Simulation summary

Within HSE06, trigonal Cs<sub>2</sub>MoI<sub>6</sub> (space group P-3m1, trigonal) (remark: doubtful: it includes the strain energy of another functional's geometry) is found to have a ΔE<sub>f</sub> of -1.0 eV per atom. Within PET-MAD-S 1.6 (machine-learned potential), tetragonal Sc<sub>4</sub>In<sub>3</sub>N<sub>7</sub> (space group I4/mmm, tetragonal) (+1% biaxial strain in the (001) plane, other dimensions held) is found to have a strain energy per atom of 3.188 meV/atom and a half-trace of the in-plane stress tensor (compression negative) of 4.171 GPa. orthorhombic ZnMoO<sub>4</sub> (space group Cmcm, orthorhombic) was studied in r2SCAN, where its volume per atom equals 13 Å³/atom. When ZnMoO4 (P-1) is measured, the volume is 14.27 Å³/atom (diffraction). Within PBEsol, gamma-MoC (space group P-6m2) (+5.4% shear strain between [0001] and [11-20]) is found to have a calculated VBM–CBM gap of 0.0 eV. When unstrained MoC (phase not stated) is measured, the band gap is 0 eV (a metal, no gap). Within r2SCANh, PbCd2SSe2 (space group P3m1) is found to have a calculated VBM–CBM gap of 0.9 eV. orthorhombic Rh<sub>3</sub>NiAl<sub>6</sub> (space group Amm2, orthorhombic) was studied in r2SCAN, where its electronic density of states near the Fermi level (within about 0.2 eV) equals 0.436 states/eV per atom. tetragonal MgCdSn<sub>2</sub>Sb<sub>4</sub> (space group I-4, tetragonal) (on the lattice of MgZnSn2Sb4) was studied in HSE06, where its calculated VBM–CBM gap equals 0.8 eV. trigonal BaRhWO<sub>6</sub> (space group P312, trigonal) was studied in WC (remark: doubtful: it includes the strain energy of another functional's geometry), where its ΔE<sub>f</sub> equals -1.9 eV per atom. orthorhombic Sn<sub>5</sub>Ge<sub>2</sub>Si<sub>3</sub> (space group Imm2, orthorhombic) was studied in r2SCAN, where its calculated VBM–CBM gap equals 0.0 eV. orthorhombic Hg<sub>3</sub>BeS<sub>2</sub>Se<sub>2</sub> (space group Cmm2, orthorhombic) was studied in r2SCAN, where its Voigt–Reuss–Hill shear modulus equals 20.40 GPa, its E<sub>Hill</sub> equals 54.94 GPa, its Poisson's ratio from the Hill-averaged bulk and shear moduli equals 0.346, its longitudinal wave velocity of the polycrystalline aggregate equals 3.491 km/s and its isotropic aggregate V<sub>S</sub> equals 1.692 km/s. Within PET-OMat-S (machine-learned potential), monoclinic Hf<sub>2</sub>TiRuO<sub>8</sub> (space group C2/m, monoclinic) is found to have a B<sub>0</sub> of 213 GPa. monoclinic Cd<sub>2</sub>HgZnS<sub>4</sub> (space group Pm, monoclinic) (-3% biaxial strain in the (001) plane) was studied in HSE06@PBE, where its calculated VBM–CBM gap equals 1.7 eV.